{"compound": "Nb3Ta2N5", "space_group": "P-6m2", "system": "neutral point defect V_N (site 3 of 3), 40-atom cell, from the pure elements", "method": "r2SCAN meta-GGA", "formation enthalpy [eV]": 4.89}
{"compound": "VTiO4(100) slab", "space_group": "Cmmm", "system": "9.7 Å film", "method": "DFT (PBE)", "magnetic moment [μB/atom]": 0.17}
{"compound": "SnGeSi2O8", "space_group": "P1", "method": "DFT (PBE)", "volumetric mass density [g/cm^3]": 2.982, "nearest-neighbor distance averaged over all atoms [Å]": 1.711, "a-axis length [Å]": 5.200, "lattice constant b [Å]": 5.244, "unit cell dimension c [Å]": 8.799, "average nearest-neighbor distance around Sn (CN = 4) [Å]": 1.958}
{"compound": "BiSbSTe2", "space_group": "R3m", "system": "sheet, 1 layer", "method": "PBE+D3(BJ)", "electron band mass [m₀]": 0.10}
{"compound": "RuCuAl2", "space_group": "Cmmm", "system": "neutral Al-on-Ru antisite (next to 8 Al, 3 Cu and 3 Ru), 32-atom cell", "method": "MS2", "D(E) averaged from about 0.4 eV below to about 0.4 eV above E_F [states/eV per atom]": 0.290}
{"compound": "Ag4ClI3", "space_group": "P3m1", "system": "neutral point defect Cl_I (site 2 of 3), 32-atom cell, from the pure elements", "method": "DFT-LDA", "remark": "doubtful: it includes the strain energy of another functional's geometry", "formation enthalpy [eV]": -0.10}
{"compound": "ZrGa2-type Al2Ti", "method": "DFT (PBE)", "a-axis length [Å]": 3.933, "lattice constant b [Å]": 12.15, "unit cell dimension c [Å]": 4.006, "experiment": "a = 3.959, b = 12.094 Å (diffraction, on the paper's own axes)"}
{"compound": "ilmenite-type NiMnO3(0001) slab", "space_group": "R-3", "system": "4.6 Å film", "method": "DFT (PBE)", "remark": "not the ground state; doubtful", "largest local magnetic moment (spin contribution) [μB]": 2.145}
{"compound": "Al2InScN4(11-20) slab", "space_group": "P3m1", "system": "6.6 Å film", "method": "HSE06 hybrid DFT", "calculated E_gap [eV]": 2.57}
{"compound": "Ti2TaNbSi4", "space_group": "Pmmm", "system": "neutral point defect V_Ta, 32-atom cell", "method": "r2SCAN meta-GGA", "avg. 1NN radial relaxation around the defect (+ outward, − inward) [Å]": 0.030, "largest displacement of a host atom [Å]": 0.243}
{"compound": "CoRuSi2(100) slab", "space_group": "P21", "system": "9.2 Å film", "method": "DFT (PBE)", "magnetic moment [μB/atom]": 0.00}
{"compound": "TiWO5", "space_group": "Pmn21", "system": "(100) surface, 3.8 Å film", "method": "DFT (PBE)", "surface energy σ [J/m^2]": 0.40}
{"compound": "AlScY2N4", "space_group": "P2/m", "system": "neutral point defect V_Y (site 1 of 2), 32-atom cell", "method": "DFT (PBE)", "avg. 1NN radial relaxation around the defect (+ outward, − inward) [Å]": 0.091, "largest displacement of a host atom [Å]": 0.267}
{"compound": "TiZr2HfO8", "space_group": "Fmm2", "system": "point defect S_O (4-fold site), 1 in 16", "method": "r2SCAN meta-GGA", "a-axis length [Å]": 7.221, "lattice constant b [Å]": 7.375, "unit cell dimension c [Å]": 10.89, "average distance from the impurity site to its closest neighbour [Å]": 2.405, "ΔV/V (per-atom volumes) [%]": 8.362}
{"compound": "Pt2BaS3", "space_group": "P41212", "system": "neutral point defect V_Ba, 24-atom cell, from the pure elements", "method": "DFT (PBE)", "formation enthalpy [eV]": 5.16}
{"compound": "monoclinic ZrO2", "space_group": "P21/c", "method": "MACE-MPA-0+D3(BJ) (machine-learned potential)", "cell volume per atom [Å³ per atom]": 12.1, "experiment": "volume 11.88 Å³/atom (diffraction)"}
{"compound": "NiPtGeSi", "space_group": "Pmn21", "system": "point defect Ga_Pt, 1 in 8", "method": "r2SCAN meta-GGA", "D(E) averaged from about 0.4 eV below to about 0.4 eV above E_F [states/eV per atom]": 0.299}
{"compound": "MoW2Nb2(100) slab", "space_group": "C2/m", "system": "19.4 Å film", "method": "DFT (PBE)", "electron work function [eV]": 3.11}
{"compound": "B3As2Sb", "space_group": "P3m1", "method": "r2SCAN meta-GGA", "E_form [eV per atom]": 0.10}
{"compound": "Ga2SeS", "space_group": "P3m1", "system": "sheet, 3 layers", "method": "r2SCAN+D3(BJ)", "electron band mass [m₀]": 0.44}
{"compound": "SnCd2Se2Te", "space_group": "P3m1", "system": "(11-20) surface, 4.2 Å film", "method": "DFT (PBE)", "VBM depth below vacuum [eV]": 5.35}
{"compound": "CsSbF6(11-20) slab", "space_group": "R-3", "system": "12.2 Å film", "method": "DFT (PBE)", "nearest-neighbor distance averaged over all atoms [Å]": 2.075, "vertical distance between the film's topmost and bottommost nuclei [Å]": 11.09, "shortest interatomic distance d_min [Å]": 1.913}
{"compound": "Co2FeMn(010) slab", "space_group": "Imm2", "system": "4.0 Å film", "method": "MEAM (force field)", "surface energy σ [J/m^2]": 1.98}
{"compound": "rock-salt PbSe(001) slab", "space_group": "Fm-3m", "system": "15.6 Å film", "method": "DFT (PBE)", "VBM depth below vacuum [eV]": 4.54}
{"compound": "Ra", "system": "(110) film, about 11 Å thick, with Ba for the outermost Ra", "method": "rev-vdW-DF2", "calculated E_gap [eV]": 0.00}
{"compound": "Ir3Mn3La2Ge4", "space_group": "P2/m", "method": "DFT (PBE)", "D(E) averaged from about 0.4 eV below to about 0.4 eV above E_F [states/eV per atom]": 0.586, "spin polarization near the Fermi level [%]": -36.30, "largest local magnetic moment (spin contribution) [μB]": 3.018}
{"compound": "CuCo(11-20) slab", "space_group": "P-6m2", "system": "8.7 Å film", "method": "DFT (PBE)", "D(E) averaged from about 0.2 eV below to about 0.2 eV above E_F [states/eV per atom]": 1.001, "spin polarization near the Fermi level [%]": -69.61, "largest local magnetic moment (spin contribution) [μB]": 1.851}
{"compound": "ZnO(110) slab", "space_group": "F-43m", "system": "6.4 Å film", "method": "PBEsol+D3", "surface energy σ [J/m^2]": 1.58}
{"compound": "Bi2Sb2Te5Se", "space_group": "Cm", "system": "(010) surface, 6.4 Å film", "method": "DFT (PBE)", "nearest-neighbor distance averaged over all atoms [Å]": 2.829, "vertical distance between the film's topmost and bottommost nuclei [Å]": 4.526, "shortest interatomic distance d_min [Å]": 2.627}
{"compound": "Cd4S2SeTe", "space_group": "Pm", "system": "neutral point defect Te_Cd (next to 1 S, 1 Se and 2 Te), 32-atom cell", "method": "HSE06 hybrid DFT", "calculated largest E_g near the Fermi energy [eV]": 0.410}
{"compound": "Cu3Sb", "system": "(100) film, about 9 Å thick, with Ag for the outermost Cu", "method": "DFT (PBE)", "electron work function [eV]": 4.34}
{"compound": "SnHfS2Se2", "system": "point defect Sb_Sn in a sheet, 25% Sb", "method": "DFT (PBEsol)", "separation of the outermost nuclei along the surface normal [Å]": 3.239, "avg. dopant–NN distance (6 neighbors) [Å]": 2.657, "relative variation of the area per atom [%]": 0.201}